DFT results

monoclinic Cd₂SnS₃ (C2/m, #12), Immm order
functional: vdW-DF3-opt2
N(E) within ~0.4 eV of E_F: 0.128 states/eV per atom

cubic Cs₂LiLaI₆ (Fm-3m, #225)
functional: hybrid DFT (HSE06)
volume per atom: 46.1 Å³/atom

orthorhombic TiNiSi, +2% uniaxial strain along [100]
functional: DFT (r2SCAN)
lattice parameter a: 6.254 Å
unit-cell edge length b: 3.616 Å
length of lattice vector c: 6.950 Å
mass density: 5.689 g/cm3
mean NN distance: 2.386 Å
min. Si–1NN distance: 2.285 Å
experiment: TiNiSi (Pnma): a = 6.148, b = 3.67, c = 7.017 Å (diffraction, on the paper's own axes)

tetragonal Bi₃O₄At (P4/mmm, #123)
functional: r2SCAN+rVV10
theoretical smallest valence-to-conduction band gap at the same k-point: 1.458 eV

tetragonal Si₅C₃ (P-4m2, #115)
functional: TPSS
theoretical energy band gap: 0.00 eV

orthorhombic SrNbNO₂ (Ima2, #46)
functional: revPBE0
volume per atom: 13.6 Å³/atom

antifluorite Mg2Ge (Fm-3m)
functional: DFT (r2SCAN)
lattice parameter a: 6.355 Å
mass density: 3.138 g/cm3
mean NN distance: 2.752 Å
experiment: a = 6.385 Å (antifluorite), density = 3.08 g/cm³ (antifluorite)

monoclinic C₁₈H₈N₄O₂ (C2/m, #12)
functional: r2SCAN+D3(BJ)
remark: doubtful
electron effective mass: 1.46 m₀